First-principles data

1. trigonal ZnAgScAsP in P3m1: PBE net moment 0.00 μB/atom
2. orthorhombic IrBaB in Cmce: r2SCAN energy of formation -0.32 eV/atom
3. triclinic KC₂O₃F₃ in P1: r2SCAN calculated band gap 6.40 eV
4. hexagonal Cu₂La₂Br in P6̄m2: PBEsol phonon-limited resistivity at 300 K 90.9 μΩ cm
5. orthorhombic SrCO₃ in Ama2: r2SCAN static permittivity 7.8; vs observed: SrCO3 (strontianite, Pnma): static permittivity 8.85 (at 1 MHz)
6. orthorhombic MgSrF₄ in Cmcm: r2SCAN volume 13.5 Å³/atom; vs observed: MgSrF4 (P21): volume 13.20 Å³/atom (150 K, diffraction)
7. cubic BiAuCa₂ in Fm3̄m: PBE energy of formation -0.84 eV/atom
8. monoclinic TiNaKO₃ in C2/c: r2SCAN+rVV10 volume 14.0 Å³/atom